## CrRh6Sn (P4/mmm)
rVV10 results
V/N: 14.9 Å³/atom

## MoRuCoAl (Pmmm)
HSEsol results
V/N: 13.2 Å³/atom

## Cl2CrO2 (P21), under 1.5 GPa pressure
MACE-MPA-0+D3(BJ) (machine-learned potential) results
V/N: 19.5 Å³/atom

## MgSe2Zn (P3m1)
PBEsol+D3 results
V/N: 23.7 Å³/atom

## C8H18As2O4 (C2/m)
r2SCAN+D3(BJ) results
V/N: 10.4 Å³/atom

## Co4Rh (I4/m), under 16 GPa pressure
DFT-LDA results
remark: doubtful
V/N: 10.0 Å³/atom

## Br3Lu (P63/m)
MS0 results
V/N: 36.5 Å³/atom

## Au3La2Pd2 (C2/m)
MACE-MPA-0 (machine-learned potential) results
V/N: 22.2 Å³/atom

## Ta8V (I4/mmm)
DFT (PBEsol) results
V/N: 17.2 Å³/atom

## 3C-CSi (F-43m), biaxial ε_∥ = -1%, (111) plane
PET-OMAD-S (machine-learned potential) results
V/N: 10.2 Å³/atom
measured: unstrained CSi (F-43m): volume = 10.35 Å³/atom (diffraction)

## MoNb2NiTi2 (P4mm), biaxial ε_∥ = +3%, (110) plane
SevenNet-l3i5 (machine-learned potential) results
V/N: 16.3 Å³/atom

## SnC2N2Se2 (P-1), at 1 GPa
rev-vdW-DF2 results
V/N: 19.9 Å³/atom